First-principles data

Compound; Space group; Case; Method; Remark; Mean atomic volume [Å³/atom]; experimental value
MgYCu2; P63/mmc; -; r2SCAN; -; 18.5; -
Ni5CuGa4; No. 123; (001) in-plane biaxial strain of -0.8%; r2SCAN; -; 11.7; -
MgCd2Cu2O5; No. 8; -; r2SCAN; not the ground state; 12.5; -
MgCu4P2; No. 166; uniaxial strain ε = -2% along [11-20]; SevenNet-0 (machine-learned potential); -; 13.8; -
Cd2Hg2SeTe3; No. 8; -; PET-OMat-S (machine-learned potential); -; 35.1; -
Nb2B3; No. 63; -; PBEsol; -; 9.9; -
ZrPdPtTl; No. 216; -; SevenNet-0 (machine-learned potential); -; 18.9; -
W2MoReSe8; No. 44; (010) in-plane biaxial strain of +1%; rev-vdW-DF2; -; 20.8; -
C6Br6; No. 14; -; HSE06+D3; -; 23.1; -
SiSn; P63mc; +1% biaxial strain in the (0001) plane; PET-OMAD-S (machine-learned potential); -; 27.3; -
TiMn2P2; I4/mmm; -; SevenNet-l3i5 (machine-learned potential); doubtful: it relaxed to a cell whose proportions differ from the given one's by over 8%; 12.8; -
In3AlN3As; No. 6; (100) in-plane biaxial strain of -2.4%; LDA; doubtful: the k-mesh, or the interpolation on it, may be too coarse; 15.9; -
LaGaSe2; Cm; -; optB88-vdW; -; 25.7; -
C5H6N4O; No. 4; -; r2SCAN+D3(BJ); -; 8.7; volume 9.37 Å³/atom (295 K, diffraction)
HfV2Ta6C6; No. 71; -; r2SCAN; -; 12.6; -
ordered Sn0.1875Ge0.75Si0.0625; No. 160; -; r2SCAN+rVV10; -; 24.6; -
Y2ScInN4; No. 65; -; PBEsol; -; 13.2; -
Au4In3Sn3Sb2; No. 160; (0001) in-plane biaxial strain of +1%; r2SCAN; -; 25.1; -
Ag5Al; No. 65; -; EAM (force field); -; 16.9; -
Mg4Pd3Cu; Pmmm; -; PET-MAD-S 1.6 (machine-learned potential); -; 15.6; -
In3GaAl2Sb6; C222; -; PBEsol; -; 31.7; -
Zr2TaVGe2; Immm; -; MACE-MPA-0 (machine-learned potential); -; 17.9; -
Hf4AuHgC2; P-6m2; -; LAK; -; 17.3; -
CaAu4In2Sn; No. 166; -; PET-OMat-S (machine-learned potential); -; 22.2; -